- CuO (P6_3mc, no. 186): DFT-PBE density of states within about 0.2 eV of the Fermi energy 1.120 states/eV per atom, average vF 2.277 10⁵ m/s
- LaRe2SiC (Cmcm, no. 63): rSCAN density of states within about 0.2 eV of the Fermi energy 0.464 states/eV per atom
- β-MnO2 (P4_2/mnm, no. 136): PW91 (remark: not the ground state; doubtful) density of states within about 0.2 eV of the Fermi energy 0.126 states/eV per atom, electron spin polarization in an energy window around EF 69.51 %
- Ag (Fm-3m): DFT-PBEsol density of states within about 0.2 eV of the Fermi energy 0.262 states/eV per atom, average vF 14.22 10⁵ m/s, Voigt–Reuss–Hill shear modulus 35.23 GPa, Young's modulus (Voigt–Reuss–Hill average) 96.19 GPa, C11 143.8 GPa, C12 106.4 GPa [lab value: shear modulus = 29 GPa (polycrystal, cast block, average over directions, torsion), Young's modulus = 82.7 GPa (293 K, isotropic aggregate), C11 = 124 GPa (fcc, 298 K), C12 = 91.5 GPa (single crystal, 293 K, ultrasonic)]
- tetragonal Pt2Si, under an applied pressure of 2.5 GPa: DFT-PBE density of states within about 0.2 eV of the Fermi energy 0.252 states/eV per atom, average vF 10.41 10⁵ m/s, direction-averaged Drude plasma frequency 7.150 eV, free-carrier plasma energy in the ab plane 5.978 eV, intraband plasma energy for polarisation parallel to the c axis 9.050 eV, product of resistivity and electron mean free path, averaged over directions 11.01 10⁻¹⁶ Ω m²
- ZrTiPb2 (Pmma), +3% uniaxial strain along [100], other dimensions held: DFT (LDA) density of states within about 0.2 eV of the Fermi energy 0.580 states/eV per atom, strain energy 8.542 meV atom⁻¹, uniaxial tensile stress (negative in compression) 4.172 GPa
- In4AlPSb4 (P4mm, no. 99): RPBE density of states within about 0.2 eV of the Fermi energy 0.439 states/eV per atom
- WTiS2Te2 (P-6m2): rVV10 density of states within about 0.2 eV of the Fermi energy 0.685 states/eV per atom
- Nb2GeAs (P63/mmc): DFT-r2SCAN density of states within about 0.2 eV of the Fermi energy 0.525 states/eV per atom
- Au2Ge2S5 (P-3m1, no. 164): DFT-PBE (remark: doubtful) density of states within about 0.2 eV of the Fermi energy 0.528 states/eV per atom
- Co3PtSi4 (R3): DFT-PBE density of states within about 0.2 eV of the Fermi energy 0.432 states/eV per atom
- MgCu2-type ZrZn2: DFT-PBEsol density of states within about 0.2 eV of the Fermi energy 1.268 states/eV per atom, m.p. 1393 K [lab value: melting point = 1453 K (quoted from phase-diagram compilations)]
- RuPtS4 (Cmmm, no. 65), under an applied pressure of 9 GPa: DFT-PBEsol density of states within about 0.2 eV of the Fermi energy 0.827 states/eV per atom
- MnFePtNi (Pmmm, no. 47): DFT-PBE density of states within about 0.2 eV of the Fermi energy 1.088 states/eV per atom, electron spin polarization in an energy window around EF -42.23 %, largest local magnetic moment (spin contribution) 3.339 μ_B
- ZnAg2Sn (Fm-3m): DFT-PBE density of states within about 0.2 eV of the Fermi energy 0.325 states/eV per atom, average vF 11.35 10⁵ m/s
- TaMoSeTe3, nanosheet: DFT-r2SCAN density of states within about 0.2 eV of the Fermi energy 0.629 states/eV per atom
- VNbO4, nanosheet: DFT-PBE density of states within about 0.2 eV of the Fermi energy 0.570 states/eV per atom
- Hf3Mo2N5 (R-3m, no. 166): DFT-PBEsol density of states within about 0.2 eV of the Fermi energy 0.431 states/eV per atom
- LiNbSO (Pmm2, no. 25), under uniaxial strain of -2.4% in the [100] direction: DFT-PBE density of states within about 0.2 eV of the Fermi energy 0.295 states/eV per atom, average vF 2.737 10⁵ m/s, strain energy 3.891 meV atom⁻¹, uniaxial tensile stress (negative in compression) -3.319 GPa
- Zn2SeTe (Amm2, no. 38): MS2 density of states within about 0.2 eV of the Fermi energy 0.237 states/eV per atom, average vF 5.289 10⁵ m/s
- WN (P6_3mc, no. 186): vdW-DF density of states within about 0.2 eV of the Fermi energy 0.718 states/eV per atom, average vF 3.775 10⁵ m/s
- D022 TaPd3 (I4/mmm, no. 139): LAK density of states within about 0.2 eV of the Fermi energy 0.321 states/eV per atom, average vF 5.856 10⁵ m/s
- bcc V, biaxially strained by +0.5% in the (110) plane: DFT-PBEsol density of states within about 0.2 eV of the Fermi energy 1.713 states/eV per atom, average vF 4.074 10⁵ m/s, strain energy 0.288 meV atom⁻¹, mean biaxial stress (tension positive) 0.868 GPa
- CeAg2Ga2 (I4/mmm, no. 139): revPBE (remark: doubtful) density of states within about 0.2 eV of the Fermi energy 1.546 states/eV per atom, electron spin polarization in an energy window around EF 52.28 %